Relaxed structures from a DFT study of vanadium (V, which isn't a vacancy) on Si's site in HfSiO4 (I41/amd)

They can include metastable forms and reference structures, such as a clean host or a free molecule. Learned potentials proposed many of the starting structures, and made any amorphous part.

A periodic cell (Hf42O168Si41V, charge -1, atomic moments summing to 1.8 μB), relaxed in r2SCAN:
252
Lattice="-13.1625 0 5.9708 -6.5812 -13.1625 0 3.2906 3.2906 14.927" pbc="T T T"
O -4.499 -8.203 0.319
Si -3.289 -4.936 0.746
O -6.581 -12.814 0.949
O -6.581 -10.22 0.947
O -9.857 -12.735 1.831
O -3.289 -6.153 1.825
O -3.29 -3.719 1.825
V -6.585 -11.516 2.238
Si -6.579 -4.932 2.235
Hf -3.278 -1.636 2.239
O -7.798 -8.242 2.647
O -5.364 -8.24 2.646
O -1.216 -1.63 2.647
O -5.358 -1.643 2.652
O -11.961 -11.517 3.328
O -7.795 -4.932 3.316
O -5.363 -4.93 3.315
O -7.88 -11.516 3.53
Si -6.581 -8.23 3.725
Hf -9.869 -4.939 3.729
Hf -3.29 -4.935 3.726
Si -6.574 -1.644 3.732
Hf -9.869 -11.517 3.794
O -3.295 -7.004 4.149
O -9.86 -2.867 4.137
O -3.285 -2.867 4.148
O -9.894 -9.434 4.16
O -9.866 -7.006 4.15
O -3.312 -0.437 4.158
O -13.164 -9.445 4.814
O -6.581 -9.42 4.836
O -13.159 -7.016 4.811
O -6.581 -7.001 4.798
O -6.576 -2.862 4.809
O 0 -0.451 4.836
O -6.58 -0.43 4.815
Hf -13.172 -11.519 5.227
Hf -6.584 -11.516 5.248
Si -9.876 -8.219 5.233
Hf -13.161 -4.946 5.229
Hf -6.581 -4.937 5.219
Si -9.864 -1.65 5.217
Si -3.294 -1.653 5.23
O -17.65 -11.517 5.612
O -11.086 -4.938 5.636
O -8.655 -4.932 5.638
O -4.508 -4.933 5.635
O -2.072 -4.935 5.636
O -15.233 -11.517 5.651
O -11.113 -11.515 5.668
O -8.676 -11.515 5.735
O -15.233 -8.23 6.3
O -11.092 -8.218 6.315
O -8.663 -8.221 6.316
O -4.502 -8.223 6.314
O -11.079 -1.668 6.29
O -4.51 -1.654 6.311
O -8.65 -1.642 6.3
O -2.08 -1.648 6.313
Si -16.461 -11.516 6.725
Hf -13.165 -8.232 6.722
Hf -6.583 -8.23 6.712
Si -9.871 -4.932 6.717
Si -3.29 -4.935 6.712
Hf -13.161 -1.641 6.658
Hf -6.583 -1.645 6.72
Si -9.907 -11.514 6.761
O -13.165 -10.301 7.14
O -13.164 -6.165 7.133
O -6.586 -6.153 7.122
O -13.162 -3.735 7.123
O -6.587 -3.719 7.126
O -6.584 0.426 7.14
O -6.587 -10.289 7.151
O -0.003 0.419 7.151
O -16.472 -10.298 7.802
O -9.911 -10.294 7.835
O -3.289 -6.15 7.791
O -9.874 -6.148 7.799
O -9.871 -3.717 7.798
O -3.292 -3.719 7.792
O -9.89 0.429 7.802
O -3.331 0.428 7.833
Si -13.166 -11.519 8.219
Hf -16.464 -8.235 8.209
Hf -9.874 -8.222 8.221
Hf -3.29 -8.225 8.215
Si -13.163 -4.942 8.206
Si -6.586 -4.937 8.202
Hf -9.882 -1.634 8.209
Hf -3.292 -1.642 8.216
Si -0.003 1.646 8.213
O -14.383 -8.228 8.625
O -11.948 -8.225 8.632
O -7.801 -8.222 8.627
O -5.364 -8.222 8.625
O -11.944 -1.631 8.617
O -7.801 -1.647 8.621
O -5.368 -1.648 8.626
O -1.217 -1.648 8.623
O -14.373 -11.517 9.302
O -11.948 -11.516 9.301
O -14.379 -4.942 9.287
O -11.946 -4.943 9.288
O -7.8 -4.936 9.285
O -5.368 -4.937 9.274
O -1.22 1.645 9.295
O 1.219 1.646 9.284
O -18.451 -11.517 9.5
Hf -9.876 -11.512 9.721
Si -13.168 -8.227 9.705
Si -6.582 -8.226 9.702
Hf -9.874 -4.932 9.7
Hf -3.29 -4.929 9.682
Si -13.161 -1.642 9.695
Si -6.587 -1.644 9.702
Si 0.001 -1.646 9.698
Hf -16.463 -11.516 9.763
O -16.434 -9.434 10.129
O -9.869 -9.437 10.132
O -9.872 -7.005 10.121
O -3.29 -7.004 10.108
O -9.876 -2.867 10.119
O -3.291 -2.851 10.105
O -9.851 -0.437 10.128
O -3.289 -0.423 10.126
O -13.163 -9.44 10.789
O -6.585 -9.444 10.779
O -13.167 -7.01 10.784
O -6.584 -7.007 10.778
O -13.162 -2.87 10.768
O -6.589 -2.862 10.778
O -6.581 -0.431 10.785
O -0.001 -0.431 10.777
Si -16.45 -8.218 11.201
Si -9.87 -8.219 11.204
Si -3.292 -8.222 11.189
Hf -13.162 -4.934 11.191
Hf -6.583 -4.935 11.185
Si -9.868 -1.652 11.201
Si -3.289 -1.643 11.195
Hf -6.578 1.645 11.194
Hf 0.002 1.644 11.187
O -15.213 -11.518 11.636
O -11.089 -4.938 11.608
O -8.657 -4.936 11.606
O -4.51 -4.894 11.569
O -2.07 -4.894 11.569
O -4.505 1.648 11.615
O -2.072 1.647 11.614
O 2.074 1.602 11.577
O -17.653 -11.518 11.705
O -15.234 -8.217 12.282
O -11.088 -8.219 12.279
O -8.654 -8.219 12.283
O -4.518 -8.221 12.252
O -11.081 -1.65 12.284
O -8.652 -1.654 12.282
O -4.507 -1.643 12.271
O -2.071 -1.644 12.271
Si -3.29 -4.9 12.643
Hf -13.161 -8.225 12.691
Hf -6.577 -8.226 12.693
Si -9.872 -4.938 12.686
Hf -13.162 -1.641 12.682
Hf -6.579 -1.646 12.687
Hf 0.002 -1.646 12.683
Si -9.838 1.644 12.727
Si -3.287 1.649 12.692
O -13.148 -10.299 13.105
O -6.582 -10.306 13.091
O -13.155 -6.152 13.097
O -6.584 -6.146 13.09
O -13.157 -3.718 13.093
O -6.587 -3.718 13.092
O -6.569 0.427 13.104
O -0.005 0.425 13.093
O -3.291 -6.133 13.668
O -3.289 -3.696 13.738
O -16.411 -10.298 13.798
O -9.87 -10.296 13.769
O -9.873 -6.154 13.767
O -9.87 -3.724 13.767
O -9.829 0.422 13.799
O -3.287 0.431 13.768
Hf -9.87 -8.225 14.187
Hf -3.292 -8.226 14.155
Si -13.156 -4.934 14.173
Si -6.587 -4.933 14.174
Hf -9.868 -1.653 14.187
Hf -3.288 -1.64 14.184
Si -6.568 1.645 14.18
Si -0.003 1.641 14.173
O -14.376 -8.223 14.594
O -11.945 -8.225 14.595
O -7.806 -8.226 14.608
O -5.388 -8.226 14.569
O -7.793 -1.656 14.596
O -11.943 -1.65 14.594
O -5.362 -1.647 14.591
O -1.213 -1.641 14.591
O -14.376 -4.933 15.244
O -5.373 -4.916 15.247
O 1.21 1.622 15.247
O -11.943 -4.934 15.256
O -7.802 -4.942 15.255
O -7.781 1.643 15.26
O -5.353 1.644 15.261
O -1.218 1.65 15.255
Hf -3.29 -4.941 15.612
Si -13.162 -8.226 15.675
Si -6.578 -8.227 15.681
Hf -9.868 -4.942 15.673
Si -6.576 -1.653 15.673
Hf -9.863 1.637 15.673
Hf -3.283 1.65 15.678
O -16.453 -9.444 16.09
O -9.878 -9.441 16.091
O -9.879 -7.011 16.091
O -9.869 -2.874 16.085
O -3.289 -2.847 16.077
O -9.869 -0.446 16.087
O -3.288 -0.418 16.089
O -13.16 -9.445 16.748
O -13.161 -7.006 16.748
O -13.159 -2.862 16.747
O -6.573 -0.434 16.749
O -6.567 -7.01 16.759
O -6.578 -2.868 16.754
Si -9.879 -8.227 17.174
Hf -13.159 -4.935 17.156
Hf -6.57 -4.948 17.168
Si -9.869 -1.659 17.167
Hf -6.573 1.642 17.158
O -8.647 1.601 17.548
O -11.084 -4.938 17.577
O -8.652 -4.94 17.578
O -4.5 1.646 17.579
O -15.228 -8.222 18.223
O -11.101 -8.227 18.247
O -11.087 -1.66 18.243
O -8.651 -1.661 18.243
Si -9.869 1.608 18.62
Hf -13.17 -8.227 18.664
Si -9.868 -4.941 18.658
O -13.16 -6.146 19.061
O -13.154 -3.717 19.062
O -6.577 2.854 19.061
O -9.87 2.843 19.642
O -9.869 0.402 19.711
Si -13.156 -4.932 20.144
O -11.946 -1.65 20.562

A periodic cell (Hf42O168Si41V, charge -2, atomic moments summing to 2.6 μB), relaxed in r2SCAN:
252
Lattice="-13.1625 0 5.9708 -6.5812 -13.1625 0 3.2906 3.2906 14.927" pbc="T T T"
O -4.494 -8.199 0.313
Si -3.289 -4.936 0.744
O -6.574 -12.813 0.864
O -6.572 -10.22 0.861
O -9.849 -12.739 1.834
O -3.289 -6.152 1.824
O -3.29 -3.718 1.822
V -6.599 -11.515 2.239
Si -6.579 -4.937 2.23
Hf -3.272 -1.631 2.239
O -7.8 -8.252 2.644
O -5.361 -8.247 2.644
O -1.219 -1.621 2.643
O -5.356 -1.644 2.652
O -11.963 -11.518 3.335
O -7.795 -4.933 3.313
O -5.363 -4.931 3.312
O -7.886 -11.518 3.62
Si -6.581 -8.242 3.718
Hf -9.868 -4.943 3.727
Hf -3.29 -4.935 3.719
Si -6.571 -1.645 3.733
Hf -9.841 -11.518 3.821
O -9.857 -2.871 4.134
O -9.898 -9.43 4.167
O -9.863 -7.004 4.154
O -3.297 -6.998 4.153
O -3.283 -2.871 4.151
O -3.315 -0.443 4.164
O -13.167 -9.444 4.817
O -13.159 -7.016 4.812
O -6.581 -6.999 4.784
O -6.575 -2.865 4.807
O -6.581 -0.433 4.818
O -6.582 -9.403 4.859
O 0 -0.467 4.857
Hf -13.174 -11.518 5.228
Hf -6.588 -11.516 5.244
Si -9.879 -8.216 5.238
Hf -13.16 -4.944 5.235
Hf -6.583 -4.941 5.212
Si -9.86 -1.652 5.212
Si -3.296 -1.657 5.233
O -17.633 -11.517 5.588
O -11.084 -4.94 5.635
O -8.655 -4.933 5.637
O -4.509 -4.934 5.633
O -2.072 -4.934 5.634
O -15.232 -11.517 5.664
O -11.129 -11.514 5.688
O -8.688 -11.513 5.797
O -15.23 -8.231 6.298
O -11.095 -8.215 6.318
O -8.668 -8.217 6.324
O -4.498 -8.218 6.321
O -11.074 -1.671 6.283
O -4.513 -1.657 6.314
O -2.086 -1.652 6.319
O -8.648 -1.641 6.295
Hf -13.159 -1.605 6.637
Si -16.473 -11.515 6.73
Hf -13.168 -8.233 6.725
Hf -6.584 -8.233 6.709
Si -9.871 -4.93 6.717
Si -3.291 -4.934 6.708
Hf -6.587 -1.643 6.72
Si -9.932 -11.511 6.786
O -13.17 -10.298 7.147
O -13.164 -6.166 7.135
O -6.59 -6.152 7.116
O -13.162 -3.736 7.117
O -6.591 -3.719 7.123
O -6.588 0.425 7.147
O -6.59 -10.281 7.168
O -0.007 0.412 7.168
O -16.482 -10.295 7.804
O -9.876 -6.144 7.8
O -3.287 -6.148 7.788
O -9.871 -3.715 7.797
O -3.295 -3.719 7.789
O -9.9 0.427 7.804
O -9.938 -10.29 7.858
O -3.358 0.428 7.855
Si -13.177 -11.518 8.225
Hf -16.47 -8.24 8.209
Hf -9.877 -8.219 8.224
Hf -3.288 -8.224 8.218
Si -13.163 -4.937 8.202
Si -6.591 -4.938 8.196
Hf -9.889 -1.626 8.207
Hf -3.296 -1.639 8.219
Si -0.007 1.647 8.215
O -14.385 -8.225 8.627
O -11.951 -8.22 8.637
O -7.804 -8.218 8.631
O -5.362 -8.219 8.628
O -5.373 -1.651 8.627
O -1.221 -1.651 8.624
O -11.942 -1.623 8.614
O -7.805 -1.648 8.621
O -14.378 -11.516 9.309
O -11.957 -11.514 9.308
O -14.379 -4.942 9.284
O -11.947 -4.943 9.286
O -7.802 -4.937 9.282
O -5.37 -4.94 9.265
O -1.225 1.645 9.299
O 1.219 1.647 9.282
O -18.457 -11.515 9.581
Hf -9.886 -11.51 9.73
Si -13.172 -8.223 9.708
Si -6.583 -8.224 9.702
Hf -9.876 -4.928 9.697
Hf -3.29 -4.923 9.672
Si -13.162 -1.628 9.688
Si -6.592 -1.645 9.702
Si 0.001 -1.647 9.695
Hf -16.503 -11.515 9.782
O -16.433 -9.427 10.135
O -9.867 -9.433 10.141
O -9.871 -7.002 10.124
O -3.289 -7 10.104
O -9.88 -2.869 10.122
O -3.292 -2.845 10.099
O -9.85 -0.441 10.134
O -3.289 -0.421 10.132
O -13.162 -9.435 10.793
O -6.586 -9.445 10.775
O -13.169 -7.005 10.785
O -6.586 -7.004 10.775
O -13.162 -2.871 10.753
O -6.594 -2.862 10.777
O -6.583 -0.433 10.787
O -0.003 -0.432 10.775
Hf -13.166 -11.516 11.187
Si -16.449 -8.213 11.206
Si -9.867 -8.213 11.21
Si -3.291 -8.219 11.188
Hf -13.162 -4.927 11.184
Hf -6.584 -4.935 11.181
Si -9.868 -1.654 11.204
Si -3.289 -1.643 11.197
Hf 0 1.644 11.184
O -4.512 -4.869 11.546
O -2.068 -4.87 11.547
O -11.089 -4.938 11.607
O -8.66 -4.935 11.604
O -2.075 1.648 11.616
O -4.506 1.651 11.619
O -15.203 -11.517 11.652
O -17.646 -11.518 11.76
O -4.525 -8.218 12.236
O -15.231 -8.213 12.285
O -11.086 -8.214 12.283
O -8.653 -8.215 12.29
O -11.078 -1.654 12.29
O -8.65 -1.656 12.284
O -4.509 -1.643 12.27
O -2.069 -1.644 12.269
Si -3.29 -4.881 12.618
Hf -13.158 -8.223 12.692
Hf -6.572 -8.225 12.696
Si -9.872 -4.94 12.686
Hf -13.163 -1.636 12.677
Hf -6.579 -1.647 12.687
Hf 0.003 -1.647 12.682
Si -9.82 1.644 12.748
Si -3.288 1.649 12.696
O -13.142 -10.296 13.107
O -6.584 -10.31 13.084
O -13.151 -6.15 13.095
O -6.587 -6.142 13.083
O -13.154 -3.718 13.086
O -6.589 -3.717 13.09
O -6.564 0.426 13.104
O -0.006 0.423 13.089
O -3.291 -6.123 13.609
O -3.29 -3.684 13.719
O -16.387 -10.296 13.816
O -9.869 -10.296 13.772
O -9.872 -6.155 13.768
O -9.868 -3.728 13.768
O -9.806 0.419 13.816
O -3.287 0.43 13.769
Hf -9.863 -8.225 14.194
Hf -3.287 -8.226 14.16
Si -13.152 -4.931 14.168
Si -6.589 -4.933 14.171
Hf -9.867 -1.657 14.191
Hf -3.287 -1.646 14.189
Si -6.56 1.645 14.178
Si -0.005 1.64 14.168
O -5.402 -8.227 14.549
O -14.372 -8.219 14.595
O -11.941 -8.223 14.596
O -7.807 -8.226 14.622
O -11.941 -1.653 14.595
O -7.791 -1.662 14.596
O -5.362 -1.648 14.589
O -1.211 -1.638 14.588
O -14.373 -4.932 15.236
O -5.377 -4.915 15.242
O 1.207 1.62 15.24
O -11.94 -4.933 15.254
O -7.804 -4.947 15.252
O -7.771 1.644 15.259
O -5.346 1.643 15.259
O -1.22 1.652 15.25
Hf -3.289 -4.977 15.589
Si -13.157 -8.225 15.676
Si -6.565 -8.228 15.688
Hf -9.864 -4.946 15.678
Si -6.574 -1.658 15.673
Hf -9.857 1.631 15.674
Hf -3.278 1.648 15.683
O -16.453 -9.445 16.091
O -9.877 -9.443 16.095
O -9.879 -7.013 16.094
O -9.867 -2.88 16.086
O -3.288 -2.846 16.07
O -9.87 -0.457 16.087
O -3.287 -0.417 16.09
O -13.155 -9.448 16.745
O -13.157 -7.003 16.744
O -13.156 -2.862 16.745
O -6.569 -0.439 16.747
O -6.559 -7.009 16.763
O -6.576 -2.871 16.754
Si -9.875 -8.228 17.181
Hf -6.564 -4.956 17.17
Hf -13.156 -4.934 17.154
Si -9.868 -1.667 17.169
Hf -6.567 1.64 17.155
O -11.09 1.577 17.53
O -8.644 1.576 17.53
O -11.081 -4.937 17.578
O -8.65 -4.941 17.58
O -4.495 1.644 17.58
O -15.218 -8.22 18.205
O -11.088 -1.666 18.241
O -8.649 -1.667 18.242
O -11.101 -8.227 18.251
Si -9.868 1.587 18.599
Hf -13.169 -8.227 18.667
Si -9.865 -4.941 18.66
O -13.156 -6.141 19.054
O -13.152 -3.715 19.059
O -6.574 2.849 19.053
O -9.87 2.833 19.585
O -9.869 0.388 19.695
Si -13.152 -4.931 20.141
O -11.947 -1.652 20.559

A periodic cell (Hf42O168Si41V, atomic moments summing to 0.9 μB), relaxed in r2SCAN:
252
Lattice="-13.1625 0 5.9708 -6.5812 -13.1625 0 3.2906 3.2906 14.927" pbc="T T T"
O -4.508 -8.218 0.324
Si -3.289 -4.936 0.745
O -6.505 -12.802 1.038
O -6.661 -10.232 1.037
O -9.86 -12.73 1.837
O -3.292 -6.153 1.825
O -3.287 -3.719 1.825
V -6.583 -11.517 2.237
Si -6.58 -4.919 2.239
Hf -3.285 -1.642 2.24
O -7.8 -8.226 2.65
O -5.368 -8.237 2.641
O -1.212 -1.634 2.641
O -5.361 -1.638 2.653
O -11.969 -11.516 3.325
O -7.795 -4.929 3.318
O -5.364 -4.928 3.317
O -7.866 -11.439 3.44
Si -6.581 -8.227 3.726
Hf -9.87 -4.937 3.73
Hf -3.29 -4.935 3.729
Si -6.577 -1.642 3.733
Hf -9.914 -11.513 3.772
O -9.871 -7.007 4.148
O -3.295 -7.01 4.143
O -9.864 -2.864 4.139
O -3.284 -2.861 4.144
O -9.893 -9.438 4.154
O -3.297 -0.428 4.153
O -13.167 -9.45 4.813
O -6.563 -9.439 4.816
O -13.163 -7.021 4.812
O -6.58 -7.009 4.805
O -6.578 -2.86 4.81
O -6.582 -0.427 4.814
O -0.019 -0.433 4.817
Hf -13.179 -11.521 5.232
Si -9.877 -8.221 5.23
Hf -13.162 -4.955 5.222
Hf -6.582 -4.934 5.222
Si -9.865 -1.649 5.22
Si -3.291 -1.648 5.228
Hf -6.582 -11.517 5.263
O -17.672 -11.498 5.632
O -15.244 -11.516 5.645
O -11.089 -4.94 5.637
O -8.655 -4.935 5.637
O -4.506 -4.934 5.634
O -2.074 -4.935 5.634
O -11.104 -11.516 5.655
O -8.67 -11.521 5.685
O -15.238 -8.233 6.305
O -11.091 -8.224 6.311
O -8.657 -8.228 6.306
O -4.504 -8.225 6.309
O -11.082 -1.667 6.295
O -8.651 -1.644 6.302
O -4.508 -1.648 6.306
O -2.077 -1.646 6.309
Si -16.463 -11.516 6.724
Si -9.89 -11.517 6.741
Hf -13.164 -8.236 6.72
Hf -6.58 -8.223 6.715
Si -9.872 -4.937 6.716
Si -3.29 -4.934 6.713
Hf -13.156 -1.688 6.681
Hf -6.58 -1.647 6.718
O -13.165 -10.305 7.136
O -6.583 -10.299 7.14
O -13.164 -6.169 7.131
O -6.583 -6.152 7.125
O -13.162 -3.743 7.127
O -6.583 -3.721 7.126
O -6.582 0.427 7.135
O 0 0.428 7.139
O -16.47 -10.303 7.808
O -9.89 -10.298 7.816
O -9.873 -6.152 7.796
O -3.29 -6.149 7.793
O -9.872 -3.721 7.797
O -3.291 -3.719 7.793
O -9.875 0.426 7.799
O -3.311 0.428 7.816
Si -13.152 -11.521 8.215
Hf -16.458 -8.23 8.209
Hf -9.874 -8.225 8.215
Hf -3.289 -8.224 8.209
Si -13.163 -4.954 8.21
Si -6.583 -4.937 8.206
Hf -9.872 -1.645 8.209
Hf -3.292 -1.644 8.212
Si 0.002 1.646 8.218
O -14.382 -8.233 8.625
O -11.949 -8.23 8.627
O -7.798 -8.225 8.623
O -5.365 -8.225 8.623
O -11.943 -1.647 8.62
O -7.797 -1.647 8.621
O -5.366 -1.646 8.623
O -1.215 -1.646 8.621
O -14.362 -11.519 9.297
O -11.939 -11.517 9.297
O -14.379 -4.945 9.288
O -11.947 -4.946 9.289
O -7.798 -4.937 9.287
O -5.367 -4.936 9.282
O -1.215 1.645 9.294
O 1.221 1.646 9.289
O -18.463 -11.596 9.41
Hf -16.415 -11.521 9.739
Si -13.166 -8.23 9.705
Si -6.582 -8.226 9.702
Hf -9.872 -4.936 9.701
Hf -3.29 -4.928 9.691
Si -13.162 -1.644 9.698
Si -6.582 -1.644 9.703
Si 0.002 -1.646 9.7
Hf -3.288 1.648 9.711
O -16.447 -9.442 10.124
O -9.87 -9.44 10.124
O -9.872 -7.009 10.117
O -3.291 -7.006 10.109
O -9.873 -2.866 10.116
O -3.29 -2.854 10.11
O -9.851 -0.435 10.124
O -3.288 -0.425 10.12
O -13.161 -9.445 10.787
O -6.582 -9.443 10.781
O -13.165 -7.013 10.783
O -6.582 -7.01 10.782
O -13.164 -2.864 10.776
O -6.583 -2.861 10.781
O -6.579 -0.429 10.784
O 0.001 -0.43 10.78
Si -16.452 -8.223 11.198
Si -9.872 -8.223 11.2
Si -3.294 -8.223 11.185
Hf -13.162 -4.938 11.193
Hf -6.582 -4.935 11.19
Si -9.868 -1.653 11.199
Si -3.289 -1.642 11.195
Hf -6.566 1.645 11.201
Hf 0.003 1.643 11.194
O -15.221 -11.518 11.625
O -11.088 -4.937 11.607
O -8.656 -4.938 11.607
O -4.508 -4.912 11.588
O -2.071 -4.911 11.586
O -4.499 1.649 11.613
O -2.07 1.649 11.611
O 2.076 1.621 11.591
O -17.655 -11.512 11.655
O -15.236 -8.223 12.277
O -11.088 -8.223 12.279
O -8.657 -8.222 12.28
O -4.51 -8.223 12.265
O -8.653 -1.652 12.28
O -11.087 -1.645 12.275
O -4.505 -1.639 12.274
O -2.072 -1.639 12.274
Hf -13.162 -8.226 12.689
Hf -6.587 -8.228 12.688
Si -9.872 -4.937 12.686
Si -3.288 -4.915 12.662
Hf -13.164 -1.649 12.686
Hf -6.58 -1.646 12.688
Hf 0.002 -1.646 12.686
Si -9.852 1.646 12.712
Si -3.283 1.653 12.691
O -13.15 -10.3 13.104
O -6.58 -10.303 13.096
O -13.159 -6.152 13.098
O -6.579 -6.152 13.1
O -13.16 -3.721 13.095
O -6.585 -3.719 13.095
O -6.569 0.429 13.102
O 0 0.427 13.098
O -3.285 -6.136 13.718
O -16.429 -10.299 13.785
O -9.867 -10.294 13.771
O -9.872 -6.152 13.768
O -9.872 -3.722 13.767
O -3.289 -3.703 13.751
O -9.848 0.425 13.784
O -3.285 0.437 13.769
Hf -3.294 -8.226 14.142
Hf -9.873 -8.222 14.184
Si -13.16 -4.936 14.176
Si -6.587 -4.933 14.177
Hf -9.869 -1.65 14.183
Hf -3.288 -1.629 14.178
Si -6.572 1.645 14.182
Si 0 1.644 14.177
O -14.378 -8.225 14.593
O -11.946 -8.225 14.596
O -7.8 -8.227 14.6
O -5.37 -8.244 14.587
O -7.793 -1.65 14.594
O -11.944 -1.647 14.592
O -5.361 -1.644 14.593
O -1.215 -1.641 14.592
O -14.377 -4.934 15.252
O -11.946 -4.936 15.258
O -7.801 -4.939 15.259
O -5.37 -4.916 15.252
O -7.786 1.644 15.261
O -5.357 1.647 15.262
O 1.219 1.636 15.252
O -1.213 1.653 15.261
Hf -3.294 -4.893 15.636
Si -13.164 -8.226 15.674
Si -6.581 -8.227 15.678
Hf -9.872 -4.937 15.673
Si -6.577 -1.648 15.673
Hf -9.862 1.638 15.674
Hf -3.285 1.655 15.677
O -16.453 -9.444 16.086
O -9.878 -9.438 16.09
O -9.88 -7.009 16.088
O -9.871 -2.868 16.085
O -3.289 -2.839 16.082
O -9.87 -0.44 16.087
O -3.287 -0.413 16.087
O -13.164 -9.443 16.753
O -13.166 -7.009 16.752
O -6.582 -7.009 16.756
O -13.16 -2.861 16.751
O -6.579 -2.862 16.754
O -6.576 -0.431 16.751
Si -9.889 -8.223 17.169
Hf -13.161 -4.934 17.16
Hf -6.58 -4.937 17.168
Si -9.87 -1.654 17.166
Hf -6.575 1.644 17.164
O -11.088 -4.94 17.578
O -8.656 -4.94 17.579
O -8.65 1.622 17.564
O -4.502 1.65 17.58
O -15.241 -8.224 18.235
O -11.103 -8.226 18.249
O -11.087 -1.657 18.245
O -8.654 -1.658 18.245
Si -9.87 1.625 18.637
Hf -13.169 -8.224 18.66
Si -9.872 -4.945 18.658
O -13.163 -6.149 19.066
O -13.16 -3.719 19.068
O -6.583 2.862 19.072
O -9.869 0.411 19.723
O -9.876 2.847 19.692
Si -13.16 -4.935 20.147
O -11.945 -1.649 20.563

A periodic cell (Hf16O64Si15V, charge +1), relaxed in HSE06 with forces of up to 0.21 eV/Å left:
96
Lattice="6.5812 -6.5812 5.9708 6.5812 6.5812 5.9708 -6.5812 -6.5812 5.9708" pbc="T T T"
O -1.209 -1.644 2.648
O 1.21 -1.642 2.649
Si 0 -1.642 3.729
Hf 3.365 1.644 3.749
O 3.295 -2.858 4.15
O 3.296 -0.43 4.15
O 0.001 -2.85 4.811
O 0 -0.409 4.789
Hf -0.001 -4.937 5.224
Si 3.292 -1.645 5.225
O -2.087 -4.937 5.639
O 2.087 -4.937 5.638
O 2.085 1.645 5.647
O 4.512 1.645 5.648
O -4.528 -4.937 5.662
O 4.527 -4.936 5.66
O 2.078 -1.641 6.3
O 4.507 -1.641 6.301
Si -3.294 -4.937 6.721
Si 3.294 -4.937 6.72
Hf -0.001 -1.655 6.714
Hf 6.583 -1.572 6.698
Si 3.294 1.644 6.726
Hf 6.583 4.861 6.699
O 6.579 -6.2 7.111
O 0 -6.148 7.127
O 0 -3.726 7.126
O 6.582 -3.672 7.115
O 6.581 0.446 7.134
O 6.581 2.844 7.134
O -3.292 -6.147 7.801
O 3.294 -6.146 7.801
O -3.293 -3.727 7.802
O 3.293 -3.728 7.801
O 3.297 0.434 7.8
O 3.298 2.856 7.8
Hf -3.289 -8.229 8.209
Hf 3.289 -8.229 8.214
Si 0 -4.937 8.196
V 6.582 -4.937 8.21
Hf 3.289 -1.644 8.212
Si 6.582 1.645 8.224
O -1.211 -8.221 8.621
O 1.211 -8.221 8.62
O -1.211 -1.654 8.62
O 1.211 -1.654 8.62
O 5.372 -1.648 8.619
O 7.791 -1.648 8.62
O -1.198 -4.936 9.287
O 1.199 -4.936 9.286
O 5.318 -4.937 9.308
O 7.846 -4.94 9.306
O 5.37 1.644 9.293
O 7.792 1.644 9.295
Si 0 -8.225 9.695
Hf 3.217 -4.937 9.725
Si 6.581 -1.65 9.701
Si 0 -1.65 9.694
Hf 3.299 1.645 9.708
Hf 9.863 1.645 9.703
O 3.286 -9.441 10.121
O 3.286 -7.01 10.121
O 3.286 -2.863 10.12
O 9.877 -2.862 10.12
O 3.286 -0.433 10.12
O 9.878 -0.434 10.121
O 0 -9.434 10.773
O -0.001 -7.005 10.772
O 0 -2.868 10.773
O 6.583 -2.884 10.759
O 0 -0.44 10.772
O 6.581 -0.443 10.783
Hf 0.001 -11.518 11.123
Si 3.29 -8.226 11.195
Hf 0.002 -4.937 11.196
Si 3.29 -1.647 11.195
Si 9.873 -1.647 11.196
Hf 6.58 -4.938 11.267
O 2.069 -4.936 11.62
O 4.498 -4.937 11.62
O 2.074 -8.223 12.27
O 4.504 -8.223 12.27
O 2.075 -1.65 12.27
O 4.504 -1.651 12.27
O 8.66 -1.651 12.272
O 11.088 -1.652 12.272
Si 3.287 -4.937 12.697
Hf 6.58 -1.638 12.686
O 6.582 -6.148 13.107
O 6.582 -3.726 13.106
O 3.283 -6.149 13.771
O 3.283 -3.725 13.771
Hf 3.292 -8.225 14.177
Si 6.581 -4.937 14.181
O 5.37 -4.937 15.256
O 7.793 -4.937 15.255
